Computed values

ilmenite MgSnO₃ by r2SCAN+rVV10 -> formation energy from the elements -2.38 eV/atom
δ′-Ti₂N (I4₁/amd), -1.5% biaxial strain parallel to (100) by DFT (r2SCAN) -> density of states within about 0.2 eV of the Fermi energy 0.432 states/eV per atom
beta-PbO2 (P42/mnm), -1% uniaxial strain along [001] by DFT (PBE) -> atomic volume 14.8 A^3/atom; vs measured: unstrained PbO2 (P42/mnm): volume = 13.88 Å³/atom (diffraction)
Mn₂Zn₂Nb₂O₉ (P3̄c1) by PBE+U -> cell parameter a 5.320 angstrom, cell length c 14.62 angstrom
ZrGeO₄ (C2/m), using the ZrTiO₄ cell parameters by DFT (PBEsol) (remark: without LO-TO splitting) -> highest phonon wavenumber at q = 0 (without LO–TO splitting) 802 1/cm; vs measured: unstrained ZrGeO4 (I41/a): highest zone-centre phonon = 802 cm⁻¹ (powder, Raman spectroscopy)
MnFeCo3Ni3 (P4mm) by DFT (PBEsol) (remark: doubtful: it includes the strain energy of another functional's geometry) -> formation energy from the elements 0.00 eV/atom
InGaAlAs₃ (P3m1) by PBE+D2 -> atomic volume 24.0 A^3/atom
BiAl₃O₆ (R3) by SevenNet-0 (machine-learned potential) (remark: without LO-TO splitting) -> highest phonon wavenumber at q = 0 (without LO–TO splitting) 730 1/cm